According to LDA, MnZn6 (Cmmm, No. 65) has a magnetic moment per atom of 0.35 μ_B/atom.

According to PBEsol, MnCo5Ga6 (Cmmm, No. 65) (on the lattice of MnCo5Al6) has a magnetic moment per atom of 0.06 μ_B/atom.

According to PBEsol, M-europium orthotantalate has a magnetic moment per atom of 1.00 μ_B/atom.

According to HSE06, Fe5Co2Ni5 (C2/m, No. 12) (+2.25% shear strain between [010] and [001]) has a magnetic moment per atom of 1.88 μ_B/atom.

According to mBEEF, Sr3Cr2O8 (R-3m) (+1.5% uniaxial strain along [0001]) has a magnetic moment per atom of 0.15 μ_B/atom. Experiment gives unstrained Sr3Cr2O8 (monoclinic, orbitally ordered, C2/c) a saturation moment per atom of 0.1515 μB (single crystal, in a saturating field, 1.5 K, pulsed high-field magnetisation).

According to PBEsol, TiMoCo3Pt3 (P-4m2, No. 115) (-2.25% biaxial strain in the (001) plane, other dimensions held) has a magnetic moment per atom of 0.32 μ_B/atom.

According to rSCAN, Nb3CuFe2 (P4/mmm, No. 123) has a magnetic moment per atom of 0.45 μ_B/atom.

At the PBEsol level, VNi2Ge (I4/mmm, No. 139) shows a magnetic moment per atom of 0.19 μ_B/atom.

At the PBEsol level, BaMn2In2 (I4/mmm, No. 139) shows a magnetic moment per atom of 0.00 μ_B/atom.

According to AM05, fcc Fe (Fm-3m) (-1.5% uniaxial strain along [110], other dimensions held) has a magnetic moment per atom of 1.22 μ_B/atom. In the lab, Fe (fcc, Fm-3m) shows a saturation moment per atom of 2.5 μB (film, metastable fcc, epitaxial, high-spin, lattice constant 3.65 A).

According to optB88-vdW, CrTa2CN2 (I4/mmm, No. 139) has a magnetic moment per atom of 0.27 μ_B/atom.

According to PBEsol, LiZrCoSi (P42/mmc) has a magnetic moment per atom of 0.10 μ_B/atom.

At the PBEsol level, Fe5Si (P-3m1, No. 164) (+1% biaxial strain in the (0001) plane, other dimensions held) shows a magnetic moment per atom of 1.59 μ_B/atom.

According to PBEsol+SOC, HfPdCoGa (F-43m, No. 216) has a magnetic moment per atom of 0.11 μ_B/atom.

According to PBEsol+SOC, Rb2NaSmCl6 (Fm-3m, No. 225) (on the lattice of Cs2NaSmCl6) has a magnetic moment per atom of 0.50 μ_B/atom.

According to LDA, Ba2LaRuO6 (R-3, No. 148) (+1% uniaxial strain along [0001]) has a magnetic moment per atom of 0.29 μ_B/atom.

According to r²SCAN, VRuCoAl (P4mm, No. 99) (on the lattice of VRuCoGa) has a magnetic moment per atom of 0.29 μ_B/atom.

At the HSE06 level, BaSrMnZn2As2O2 (I4mm, No. 107) (+0.5% biaxial strain in the (001) plane) shows a magnetic moment per atom of 0.55 μ_B/atom.

According to HSE06, Co4AgSn5 (P4/mmm, No. 123) has a magnetic moment per atom of 0.76 μ_B/atom.

At the r²SCAN level, Zr8Co6PdPt (P2/m) shows a magnetic moment per atom of 0.41 μ_B/atom.

At the vdW-DF2 level, FePt4Ni4 (I4/mmm, No. 139) shows a magnetic moment per atom of 0.72 μ_B/atom.

According to r²SCAN, GdO2 (Fm-3m, No. 225) has a magnetic moment per atom of 2.00 μ_B/atom.

At the rMS-RPBEl level, Ni8N (Fm-3m, No. 225) (+1.5% uniaxial strain along [001]) shows a magnetic moment per atom of 0.36 μ_B/atom.

At the optPBE-vdW level, LaFe2Ga (P63/mmc, No. 194) shows a magnetic moment per atom of 0.64 μ_B/atom.

At the LDA level, MnOsSi2 (P21, No. 4) shows a magnetic moment per atom of 0.14 μ_B/atom.

According to r²SCAN, TiV3Co8 (P-4m2, No. 115) (on the lattice of TiV3Cr8) has a magnetic moment per atom of 1.38 μ_B/atom.

At the r²SCAN level, Co3Cu (P-6m2, No. 187) shows a magnetic moment per atom of 1.32 μ_B/atom.

At the PBEsol level, plutonium dodecaboride (Fm-3m, No. 225) (+1% uniaxial strain along [001]) shows a magnetic moment per atom of 0.32 μ_B/atom.

At the PBEsol level, MnPt7 (I4/mmm, No. 139) (+1% uniaxial strain along [110]) shows a magnetic moment per atom of 0.55 μ_B/atom.

At the PBE+U level, Eu3Pt2Al7 (R-3m, No. 166) shows a magnetic moment per atom of 1.80 μ_B/atom.

At the HSE06 level, Y2TiAu6 (P6/mmm) shows a magnetic moment per atom of 0.19 μ_B/atom.

At the HSE06 level, ScFeC2 (Amm2, No. 38) (-0.8% biaxial strain in the (001) plane) shows a magnetic moment per atom of 0.43 μ_B/atom.